crystal, symmetry, system, observed, functional, remark, result
SnPt3S4Se4, P2/m, "neutral Pt-on-Se antisite (next to 1 Pt and 2 Sn), 24-atom cell", -, rVV10, -, computed largest energy gap near the Fermi level 0.212 eV; computed ε(lowest unoccupied) − ε(highest occupied) 0.212 eV
Be3ZnS2Se2, R3m, -, -, DFT (PBEsol), -, bulk modulus B 82 GPa
rhombohedral bismuth selenide, -, -, band gap 0.28 eV (tetradymite type), r2SCAN+D3(BJ), -, computed minimum direct band gap 0.410 eV
NbWSe4, Pmma, -, -, PBE+D3(BJ), -, length of lattice vector a 12.61 angstrom; lattice parameter b 3.351 angstrom; cell length c 5.804 angstrom
SiGe, P3m1, "neutral vacancy on the germanium sublattice (next to 4 Ge), 24-atom supercell", -, DFT (LDA), doubtful, total spin magnetic moment of the cell 0.205 μB; max. atomic spin moment m_s 0.034 μB
Rb2SBr3I3, R3m, -, -, PET-MAD-S 1.6 (machine-learned potential), -, bulk modulus B 12 GPa
Mg3ICl5, P31m, "neutral magnesium on the chlorine site (site 1 of 2), relative to the pure elements, supercell of 27 atoms", -, DFT (LDA), doubtful: it includes the strain energy of another functional's geometry, defect formation energy 5.37 eV
In3P2As, I-4m2, "(100) facet, 6.3-Å-thick slab", -, HSE06@PBE, -, computed minimum direct band gap 1.656 eV
InGa6AlN8, Pm, "substitutional carbon on the nitrogen site (site 6 of 8), C doping level: 12.5%", -, DFT (PBEsol), doubtful, computed largest energy gap near the Fermi level 0.683 eV
Ga3Al3As5Sb, P3m1, "neutral gallium on the aluminum site (site 1 of 3), relative to the pure elements, supercell of 36 atoms", -, PBE+D3, doubtful: it includes the strain energy of another functional's geometry, defect formation energy 0.27 eV
TiAlAs, Fdd2, "(010) facet, 4.4-Å-thick slab", -, r2SCAN+rVV10, -, density of states within about 0.2 eV of the Fermi energy 0.670 states/eV per atom
BaAg2SnS4, I222, "(010) facet, 7.1-Å-thick slab", "BaAg2SnS4 (I222): optical gap 1.77 eV (at room temperature, by diffuse reflectance, on a polycrystalline sample)", DFT (LDA), -, computed band-gap energy 1.60 eV
In2AlSb2As, P3m1, "(11-20) facet, 6.6-Å-thick slab", -, r2SCAN+rVV10, doubtful: it includes the strain energy of another functional's geometry, surface energy σ 0.65 J/m2
Pb4SnSe4Te, R3m, "(11-20) facet, 4.3-Å-thick slab", "bulk Pb4SnSe4Te (alloy, Fm-3m): band gap 0.14 eV (300 K, handbook value)", PW91, -, computed minimum direct band gap 1.316 eV
Si3Ge9N16, P1, -, -, RPBE, doubtful: it includes the strain energy of another functional's geometry, formation energy -0.09 eV per atom
bcc molybdenum, -, "chromium at a substitutional site, 1 out of 32", -, DFT (r2SCAN), -, substitution energy 0.61 eV
CSi4, C2/m, "(010) surface, 5.2 Å film", -, DFT (r2SCAN), -, surface energy σ 1.34 J/m2
ZrTiN2, Pmmn, -, -, DFT (PBEsol), -, computed band-gap energy 0.00 eV
HfNCl, Pmmn, "sheet, 1 layer", -, DFT (PBE), -, electron affinity χ 3.92 eV
Mn2FeO6, Cmce, -, -, PBE+D3(BJ), not the ground state, magnetic moment per atom 0.89 μ_B/atom
SnGe2SeTe2, P3m1, "(11-20) facet, 6.3-Å-thick slab", -, DFT (PBEsol), -, surface energy σ 0.42 J/m2
CuAu-ordered Ga2AsP, P-4m2, -, -, PET-MAD-S 1.6 (machine-learned potential), -, θ_D from the mean sound velocity 363.9 K
Ni2GeSi, P2_1/m, "(010) facet, 3.4-Å-thick slab", -, DFT (PBEsol), -, mean nearest-neighbor separation 2.237 angstrom; geometric slab thickness excluding atomic radii 3.064 angstrom; smallest interatomic separation 2.200 angstrom
SrSi, Cmcm, "(100) surface, 7.1 Å film", -, PBE+D4, doubtful: it includes the strain energy of another functional's geometry, surface energy σ 1.07 J/m2